First-principles data

| Compound | Symmetry | Case | Method | Calculated band gap [eV] | experimental value |
|---|---|---|---|---|---|
| trigonal Ga3BN2P2 | P3m1, trigonal | (11-20) surface plane, 8.3 Å film | HSE06 | 1.6 | - |
| monoclinic TaSe3 | P21/m, monoclinic | - | LDA | 0.0 | band gap 0 eV (a metal, no gap) |
| Ti5Ru6As | - | film with its surfaces parallel to the (001) planes, about 13 Å thick (on the ordered crystal's own axes), with Hf for the outermost Ti | HSE06 | 0.0 | - |
| tetragonal Cd4HgTe5 | I-4m2, tetragonal | (100) surface plane, 9.2 Å film | HSE06 | 1.9 | bulk Cd4HgTe5 (alloy, F-43m): band gap 1.05 eV (300 K, optical transmission) |
| monoclinic ZrNb3Fe4P4 | Pm, monoclinic | - | PBEsol | 0.0 | - |
| monoclinic CaV2O6 | C2/c, monoclinic | (001) surface plane, 11.1 Å film | LDA | 2.6 | - |
| PtAg8 | I4/mmm | (001) surface, 6.0 Å film | PBEsol | 0.0 | - |
| tetragonal BaAuNiSn2 | P4/nmm, tetragonal | (100) surface plane, 7.0 Å film | LDA | 0.0 | - |
| monoclinic La4NiPt3Sn2 | Cm, monoclinic | - | vdW-DF-cx | 0.0 | - |
| HfZrCS | R3m | (11-20) surface, 8.4 Å film | HISS | 0.0 | - |
| tetragonal TaWAu | P4/nmm, tetragonal | - | HSE06 | 0.0 | - |
| VMo | Fd-3m | - | PBEsol | 0.0 | - |
| orthorhombic MoRu6Al5 | Immm, orthorhombic | (001) surface plane, 19.0 Å film | HSE06 | 0.0 | - |
| Cu8In | I4/mmm | (100) surface, 15.5 Å film | HSE03 | 0.0 | - |
| orthorhombic BaIrIn2 | Cmcm, orthorhombic | (001) surface plane, 16.1 Å film | HSE06 | 0.0 | - |
| SrMg2Y | P4/mmm | (110) surface, 11.1 Å film | HSE06 | 0.0 | - |
| orthorhombic Zr2Ag2InSn3 | Fmmm, orthorhombic | - | HSE06 | 0.0 | - |
| La3GeN | - | (100) film, about 10 Å thick (on the ordered crystal's own axes), with Gd for the outermost La | HSE06 | 0.0 | - |
| TiTaSi | - | film with its surfaces parallel to the (100) planes, about 11 Å thick (on the ordered crystal's own axes), with Zr for the outermost Ti | HSE06 | 0.0 | - |
| monoclinic Zn4TeSSe2 | Pm, monoclinic | - | HSE06@PBE | 1.6 | - |
| monoclinic Pb2HgO2Cl2 | C2/m, monoclinic | (010) surface plane, 5.8 Å film | sX-LDA | 3.2 | - |
| CaRhSb2 | P4/nmm | (100) surface, 8.6 Å film | HSE06 | 0.0 | - |
| tetragonal Rb4KF5 | I4/m, tetragonal | (001) surface plane, 11.1 Å film | HSE06 | 6.6 | - |
| hexagonal GaAl2As3 | P63mc, hexagonal | (10-10) surface plane, 6.9 Å film | EV93 | 1.6 | - |